Calculations on monoclinic LiYS₂ [C2/m] with HSE yield a theoretical energy band gap of 2.29 eV.
Calculations on triclinic Pr₃CBr₅ [P1̄] with HSE (remark: 4f levels left out) yield a theoretical energy band gap of 0.87 eV.
With r²SCAN, we obtain for triclinic CsCrS₂ [P1̄] a theoretical energy band gap of 0.74 eV.
Calculations on hexagonal NaSnAs [P6₃mc] with r²SCAN yield a theoretical energy band gap of 0.76 eV. When it is measured, the band gap is 0.65 eV (powder, diffuse reflectance).
With r²SCAN+rVV10, we obtain for triclinic (PHF₂)(HPOF₂) [P1̄] a theoretical energy band gap of 5.12 eV.
Calculations on rhombohedral HgPtF₆ [R3̄m] with r²SCAN yield a theoretical energy band gap of 0.91 eV.
With HSE, we obtain for orthorhombic LiNiF₃ [Pnma] a theoretical energy band gap of 6.24 eV.
Calculations on hexagonal CaEu₂H₆ [P6̄2m] with r²SCAN yield a theoretical energy band gap of 0.21 eV.